Calculated properties

According to HSE06, Cu₂FeSnS₄ (Fmm2) has a calculated energy gap of 1.2 eV. Measurements on Cu2FeSnS4 (tetragonal stannite, I-42m) find a band gap of 1.39 eV (powder, UV-Vis-NIR absorption).
According to rVV10, NOF (P212121) has a Hill shear modulus of 5.21 GPa, a VRH Young's modulus of 13.61 GPa and a Hill-averaged Poisson ratio of 0.306.
At the HSE06 level, RuCu₃Al₆ (P3m1) (+3.6% [11̄00]/[0001] shear strain) shows a D(E) averaged from about 0.2 eV below to about 0.2 eV above EF of 0.169 states/eV per atom, a strain energy per atom of 4.651 meV per atom and a shear stress σs of 2.694 GPa.
At the PBEsol+D3 level, LaFCl₂ (R3m) (+1% axial strain in the [11̄00] direction) (remark: doubtful: it relaxed to a cell whose proportions differ from the given one's by over 8%) shows a directionally averaged hole effective mass (harmonic mean) of 0.928 m_0, a strain energy per atom of 0.591 meV per atom and an axial stress under uniaxial loading (tensile positive) of 0.840 GPa.
According to WC, Pt2Ti3Si4 (P3m1) (remark: doubtful: it includes the strain energy of another functional's geometry) has a formation enthalpy of -0.5 eV/atom.
At the r²SCAN level, BaHfN₂ (P4/nmm) shows a calculated lowest direct bandgap of 1.693 eV. As measured, it has a smallest direct gap of 2.18 eV (298 K, diffuse reflectance).
According to vdW-DF, MnNbZn₄ (F4̄3m) (at the lattice parameters of TiNbZn₄) has a net magnetization of 0.1 μB per atom.
According to WC, D022 VAl₃ has a reflectance R at λ = 589 nm of 55.09 %, a n(589 nm) of 5.196, a k at 589 nm of 2.809, a n(193 nm) of 0.855 and a k at 193 nm of 3.138.
According to MS-B86bl, K₂Cd₂STeSe (Cm) has an atomic volume of 34 Å^3/atom.
At the Stillinger-Weber (force field) level, Hg₆Zn₄Se₂TeS₇ (Pm) shows a minimum optical phonon frequency ω_min at the Γ point (imaginary modes negative) of 28.73 1/cm.
According to PBEsol+DMFT, NiSb2Se6 (C2/m) has a largest paramagnetic-state d-shell local moment at long times of 0.076 Bohr magnetons, a maximum instantaneous local moment of a d shell of 0.999 Bohr magnetons and a quasi-particle mass in units of the bare band mass of 1.061.
At the rMS-RPBEl level, BaNiO3-type BaTiSe₃ (-1% axial strain in the [0001] direction) shows a strain energy per atom of 0.847 meV per atom and an axial stress under uniaxial loading (tensile positive) of -0.788 GPa.
According to HSE06, In₄CuO₇ (C2/m) has a D(E) averaged from about 0.4 eV below to about 0.4 eV above EF of 0.066 states/eV per atom.
At the PBEsol level, Hg₂ZnSeTe₂ (P3m1) shows a formation enthalpy of -0.2 eV/atom.
At the TASK level, SrHfSe3 (Amm2) shows a median energy of optical transitions of 4.552 eV.
According to HSE06, ordered Ga₀.₅Al₀.₅Se (I4/mcm) (biaxially strained by +1.5% in the (001) plane) has a strain perpendicular to the (001) plane of -0.467 %.